According to DFT-PBE, ordered NaBr0.75Cl0.25 (Pm-3m) has a volume of 26.3 A^3/atom.

At the PET-MAD-S 1.6+D3(BJ) (machine-learned potential) level, Ga5AlP6 (Cm) shows a volume of 20.0 A^3/atom.

According to PET-OMAD-S (machine-learned potential), ordered Cd0.5Zn0.5S0.5Se0.5 (P3m1) has a volume of 23.5 A^3/atom.

According to SevenNet-0 (machine-learned potential), ordered Hf1.5Zr0.5Mo0.5W0.5N3 (R3) has a volume of 11.2 A^3/atom.

At the DFT-PBEsol level, Zn6Te2SSe3 (C2) shows a volume of 23.6 A^3/atom.

In experiments on NiAl (Pm-3m), the volume is 11.96 Å³/atom (diffraction). At the PET-OMat-S (machine-learned potential) level, NiAl (R-3m) shows a volume of 12.0 A^3/atom.

At the DFT-r2SCAN level, Lu3Sc5Te (P-62m) shows a volume of 25.9 A^3/atom.

At the DFT-PBEsol level, ordered Ta0.5Nb0.5Sb (Imm2) shows a volume of 20.7 A^3/atom.

According to DFT-PBEsol, ZnAl3C3 (R3m) has a volume of 11.7 A^3/atom.

According to PBE+D3(BJ), MgCuClBr3 (Cm) has a volume of 24.1 A^3/atom.

At the rev-vdW-DF2 level, CrNbS2Se2 (P2/m) shows a volume of 19.5 A^3/atom.

According to DFT-PBEsol, cubic perovskite CsMgF3 has a volume of 14.6 A^3/atom.

Experiment gives NiAs (P63/mmc) a volume of 14.07 Å³/atom (diffraction). At the DFT-PBEsol level, nickeline (NiAs) shows a volume of 14.2 A^3/atom.

According to rev-vdW-DF2, MoSeTe (P3m1) has a volume of 22.8 A^3/atom.

At the DFT-PBEsol level, BaCo2As2 (I4/mmm) shows a volume of 18.6 A^3/atom.

At the DFT-PBE level, Mg3Cd3S3Te2Se (P31m) shows a volume of 28.5 A^3/atom.

According to PET-OMat-S (machine-learned potential), HfCoNiSi2 (I-4m2) has a volume of 13.4 A^3/atom.

As measured, CaCd2P2 (P-3m1) has a volume of 22.28 Å³/atom (diffraction). According to PBE+D3(BJ), CaCd2P2 (P-3m1) has a volume of 21.9 A^3/atom.

According to SevenNet-l3i5 (machine-learned potential), CrFeAs2 (Pmc2_1) (remark: doubtful: it relaxed to a cell whose proportions differ from the given one's by over 8%) has a volume of 14.2 A^3/atom.

In the lab, Si (Fd-3m) shows a volume of 20.02 Å³/atom (298 K, diffraction). According to GFN1-xTB (tight binding), Si (P43212) has a volume of 20.2 A^3/atom.

According to MACE-MPA-0 (machine-learned potential), Ni3Cu3Al2 (R-3m) has a volume of 11.9 A^3/atom.

According to DFT-PBEsol, Co4SiGe (Pmc21) has a volume of 10.7 A^3/atom.

When ScAlO3 (Pnma) is measured, the volume is 9.30 Å³/atom (293 K, diffraction). According to MACE-MPA-0 (machine-learned potential), orthorhombic perovskite ScAlO3 has a volume of 9.5 A^3/atom.

At the PET-OMAD-S (machine-learned potential) level, Ga2Te2S (Cc) shows a volume of 28.3 A^3/atom.

According to DFT-PBEsol, Si5CGe4 (Imm2) has a volume of 18.5 A^3/atom.

According to DFT (LDA), MgZnBr4 (P-1) has a volume of 24.6 A^3/atom.

Experiment gives PbS (Fm-3m) a volume of 25.86 Å³/atom (120 K, diffraction). At the DFT-PBEsol level, galena (PbS) shows a volume of 25.7 A^3/atom.

According to PET-OMAD-S (machine-learned potential), ScHfSi (P63/mmc) has a volume of 18.0 A^3/atom.

At the DFT-r2SCAN level, HfMoO5 (Cm) shows a volume of 14.2 A^3/atom.

According to PET-OMAD-S (machine-learned potential), CsSnI2Cl (P4/mmm) has a volume of 41.4 A^3/atom.

According to DFT-PBEsol, BiAuO3 (Ama2) has a volume of 14.7 A^3/atom.

According to DFT-PBEsol, NiCu2 (Immm) has a volume of 11.0 A^3/atom.